Simulation summary

Within DFT (PBEsol), FeKO$_3$ (No. 221) (on the lattice of KOsO3) is found to have a D(E) averaged from about 0.2 eV below to about 0.2 eV above E$_F$ of 0.370 states/eV per atom, a spin polarization ratio near the Fermi energy of -51.75 %, a Hill-averaged shear modulus G$_H$ of 76.41 GPa, a Hill-averaged Young's modulus of 184.2 GPa, an elastic tensor component C$_{11}$ of 204.0 GPa and an elastic tensor component C$_{44}$ of 77.38 GPa.
BTe (No. 42) (+1.12% shear strain between [010] and [100]) was studied in HSE06 hybrid DFT (remark: doubtful), where its electron effective mass equals 0.36 m_0.
Within TPSS, Ga4Al4AsPSb6 (Cm) (at 1.5 GPa) is found to have a D(E) averaged from about 0.4 eV below to about 0.4 eV above E$_F$ of 0.051 states/eV per atom.
Within vdW-DF2, Ge$_2$HgO$_5$ (No. 2) (remark: doubtful: it includes the strain energy of another functional's geometry) is found to have a ΔH$_f$ of -1.3 eV atom⁻¹.
Within PET-OMat-S (machine-learned potential), AlMnRh$_2$ (No. 123) is found to have a ΔH$_f$ of -0.7 eV atom⁻¹.
Within r2SCAN+D3(BJ), C3H3BrO2 (Cmc21) (at 3 GPa) is found to have a calculated bandgap of 3.0 eV.
Within r2SCAN meta-GGA, Al$_6$AsN$_2$P$_3$ (No. 156) is found to have an average volume per atom of 17 Å3/atom.
Within GLLB-SC, Cl$_8$Hg$_2$K$_2$Pd (No. 12) (-1.5% biaxial strain in the (100) plane) is found to have a direction-averaged hole mass m$_h$ (harmonic mean) of 2.681 m_0.
Within DFT-LDA, Co$_2$GaGe (No. 225) (+2.25% uniaxial strain along [111], other dimensions held) is found to have a magnetization M of 0.2 μB per atom.
F$_5$GaZn (No. 71) (-3% uniaxial strain along [100]) was studied in PBEsol+D3(BJ), where its calculated bandgap equals 4.2 eV.
Within r2SCAN meta-GGA, BaCaCuGe$_3$Zn$_4$ (No. 115) (+3% biaxial strain in the (001) plane) is found to have an a of 4.404 Å, a unit-cell parameter c of 20.95 Å, a theoretical density of 5.889 g/cm³, an average nearest-neighbor distance ⟨d$_{NN}$⟩ of 2.701 Å, a minimum distance from Zn to its nearest neighbors of 2.441 Å and a longest Zn bond length in the first coordination shell of 2.655 Å.
GeSe2 (P41212) was studied in r2SCAN meta-GGA, where its direction-averaged hole mass m$_h$ (harmonic mean) equals 0.673 m_0 and its median energy of optical excitations equals 4.765 eV.
Within r2SCAN meta-GGA, YScTi2V2Ir4 (C222) (-4.5% biaxial strain in the (001) plane) is found to have a D(E) averaged from about 0.2 eV below to about 0.2 eV above E$_F$ of 0.573 states/eV per atom, a strain energy of 59.40 meV/atom and an avg. in-plane stress (+ = tension) of -11.68 GPa.
CsCuSe$_3$U (No. 63) (+1.5% biaxial strain in the (100) plane, other dimensions held) was studied in HSE06 hybrid DFT, where its magnetization M equals 0.3 μB per atom.
Within HSE06 hybrid DFT, AlB$_2$LaO$_6$ (No. 148) is found to have a calculated bandgap of 7.2 eV.
Within DFT-LDA, Si$_3$Sn$_4$ (No. 160) (+1% biaxial strain in the (0001) plane) is found to have a D(E) averaged from about 0.4 eV below to about 0.4 eV above E$_F$ of 0.096 states/eV per atom.
eriochalcite (Cl$_2$CuH$_4$O$_2$) (at 5 GPa) was studied in LDA+U, where its magnetization M equals 0.1 μB per atom.
Within EAM (force field), Co$_3$Cu$_2$Ni (No. 99) is found to have a Hill-averaged shear modulus G$_H$ of 62.67 GPa, a Hill-averaged Young's modulus of 164.8 GPa, an elastic tensor component C$_{11}$ of 263.4 GPa, an elastic tensor component C$_{12}$ of 63.31 GPa, an elastic tensor component C$_{13}$ of 125.0 GPa and an elastic tensor component C$_{33}$ of 185.2 GPa.
C$_6$H$_{16}$O$_{14}$ (No. 2) was studied in PET-MAD-S 1.6+D3(BJ) (machine-learned potential), where its average volume per atom equals 7 Å3/atom. Measurements on it find a volume of 7.50 Å³/atom (295 K, diffraction).
Within MACE-MPA-0 (machine-learned potential), LaOPPt (No. 129) (remark: doubtful: it relaxed to a cell whose proportions differ from the given one's by over 8%) is found to have a lowest zone-center optical phonon frequency (negative if imaginary) of 43.09 cm⁻¹.
FeIn$_2$ (No. 70) was studied in DFT (PBEsol) (remark: not the ground state), where its ΔH$_f$ equals 0.3 eV atom⁻¹.
Within DFT (PBEsol), BaFInSi (No. 129) is found to have an average volume per atom of 23 Å3/atom.
CrPd3Rh5 (Imm2) was studied in SevenNet-l3i5 (machine-learned potential), where its K$_0$ equals 209 GPa.
Within DD-PBE0, CsBrF6 (R-3m) (+1.5% uniaxial strain along [0001]) is found to have a calculated smallest direct gap of 7.751 eV.